We ran SevenNet-0 (machine-learned potential) on TiCo2Al [P4/mmm, tetragonal] (-2.4% uniaxial strain parallel to [001]) and found that its V/N is 12 Å3/atom.
We ran PET-OMat-S (machine-learned potential) on CdZnW2O8 [P2, monoclinic] (-1.5% (010) biaxial strain) and found that its V/N is 12 Å3/atom.
When TiTaO4 [P-4m2, tetragonal] (under 8 GPa pressure) is calculated with GGA-PBEsol, the V/N is 10 Å3/atom.
We ran MACE-MPA-0 (machine-learned potential) on Ge5Si7 [P3m1, trigonal] and found that its V/N is 22 Å3/atom.
When CoNiSi4 [R-3m, rhombohedral] (+2% (0001) biaxial strain) is calculated with LDA, the V/N is 13 Å3/atom.
We ran GGA-PBEsol on In3P2As [P3m1] and found that its V/N is 26 Å3/atom.
When PdNi [R-3m, rhombohedral] (+1.5% (0001) biaxial strain) is calculated with GGA-PBE, the V/N is 14 Å3/atom.
When hcp Sc [P63/mmc] is calculated with PET-MAD-S 1.6 (machine-learned potential), the V/N is 25 Å3/atom. Experiment gives it a volume of 24.81 Å³/atom (diffraction).